Compound  Space group  System  Method  Calculated Eg (direct) [eV]  measured
BaCaHf2O6  #6  +1.5% uniaxial strain along [010]  GGA-PBEsol  3.643  -
Ga3AlO6  R3  +3% biaxial strain in the (0001) plane, other dimensions held  PBE0@PBE  4.660  Al0.5Ga1.5O3 (alloy, monoclinic beta, C2/m): band gap 5.15 eV (film, XPS energy loss onset)
Mo2S3Se  -  2D slab  HSE  2.079  -
H8MgY2  -  2D slab  LDA  2.419  -
Ge2Ga2O5  P-3m1  -  LDA  0.899  -
15R-SZn  -  started as R3m (form 2)  LDA  1.913  SZn (sphalerite, F-43m): band gap 3.6 eV (at Γ)
BiF10P  #2  -  HSE06@PBE  3.925  -
cubic CeO2  -  -  HSE  3.745  smallest direct gap 3.37 eV (fluorite, powder, diffuse reflectance)